First-principles data

Q: What does r²SCAN+U give for CaMnAl<sub>2</sub>O<sub>6</sub> (calcium manganese aluminum oxide) (C2/m, #12)?
A: The E<sub>f</sub> is -2.97 eV per atom.

Task: estimate the r²SCAN+rVV10 result for CoRhBi intermetallic (I-4m2, #119).
Answer: E<sub>f</sub> 0.35 eV per atom

Q: What does r²SCAN+U give for NiFe<sub>2</sub>O<sub>4</sub> (nickel iron oxide) (Ima2, #46)?
A: The E<sub>f</sub> is -1.48 eV per atom.
Experiment gives NiFe2O4 (alloy, Fd-3m) a formation enthalpy of -1071 kJ/mol (298.15 K, assessed experimental thermochemistry).

Task: estimate the r2SCAN result for IrZn<sub>4</sub>C<sub>3</sub> (iridium zinc carbide) (P-1, #2).
Answer: E<sub>f</sub> -0.10 eV per atom

Q: What does r2SCAN give for TbInSiO<sub>5</sub> (C2/c, #15)?
A: The E<sub>f</sub> is -2.98 eV per atom.

Q: What does r²SCAN+U give for NiInO3 (Cc)?
A: The E<sub>f</sub> is -1.36 eV per atom.

Task: estimate the r2SCAN result for FeCoP (iron cobalt phosphide) (P-62m, #189).
Answer: E<sub>f</sub> -0.42 eV per atom

Q: What does r2SCAN give for CaIrO<sub>3</sub>F (Pca2<sub>1</sub>, #29) (NM calculation)?
A: The E<sub>f</sub> is -2.07 eV per atom.

Q: What does r2SCAN give for CuHfF<sub>2</sub> (copper hafnium fluoride) (I4/mmm, #139)?
A: The E<sub>f</sub> is -2.28 eV per atom.

Q: What does rev-vdW-DF2 give for ordered GeSe<sub>0.5</sub>S<sub>0.5</sub> (Pnma, #62)?
A: The E<sub>f</sub> is -0.26 eV per atom.

Task: estimate the r2SCAN result for Li<sub>3</sub>Y<sub>3</sub>SnF<sub>16</sub> (lithium yttrium tin fluoride) (P-4, #81).
Answer: E<sub>f</sub> -3.75 eV per atom

Q: What does r2SCAN give for Mn<sub>2</sub>IrAl intermetallic (P1, #1)?
A: The E<sub>f</sub> is -0.52 eV per atom.

Q: What does r²SCAN+rVV10 give for PO<sub>2</sub> (Pmn2<sub>1</sub>, #31)?
A: The E<sub>f</sub> is -1.95 eV per atom.

Task: estimate the r²SCAN+rVV10 result for CoC (Fm-3m).
Answer: E<sub>f</sub> 0.83 eV per atom

Q: What does r2SCAN give for BaAlRhO4 (P4/nmm)?
A: The E<sub>f</sub> is -2.29 eV per atom.

Task: estimate the r2SCAN result for Li<sub>6</sub>O<sub>2</sub>(O<sub>2</sub>) (P2<sub>1</sub>/c, #14).
Answer: E<sub>f</sub> -1.77 eV per atom

Task: estimate the r²SCAN+U result for CoAl<sub>2</sub>TiO<sub>6</sub> (cobalt aluminum titanium oxide) (P6<sub>3</sub>mc, #186).
Answer: E<sub>f</sub> -2.94 eV per atom

Q: What does HSE06 give for BaCaCrF7 (P2/c)?
A: The E<sub>f</sub> is -3.70 eV per atom.

Task: estimate the r2SCAN result for La<sub>6</sub>O<sub>8</sub>(O<sub>2</sub>) (C2/m, #12).
Answer: E<sub>f</sub> -3.48 eV per atom

Q: What does r2SCAN give for Ca<sub>3</sub>RuCu<sub>2</sub> intermetallic (I4<sub>1</sub>/amd, #141)?
A: The E<sub>f</sub> is 0.16 eV per atom.

Q: What does r²SCAN+rVV10 give for Ag<sub>5</sub>TiS<sub>4</sub> (silver titanium sulfide) (P-1, #2)?
A: The E<sub>f</sub> is -0.49 eV per atom.

Q: What does r2SCAN give for NiAl<sub>2</sub>ZrN<sub>4</sub> (nickel aluminum zirconium nitride) (R3m, #160)?
A: The E<sub>f</sub> is -1.20 eV per atom.

Task: estimate the r²SCAN+rVV10 result for Ni2S3 (Pmmn).
Answer: E<sub>f</sub> -0.30 eV per atom

Task: estimate the r²SCAN+U+rVV10 result for Ti2O3(NO3)2 (C2/m).
Answer: E<sub>f</sub> -1.64 eV per atom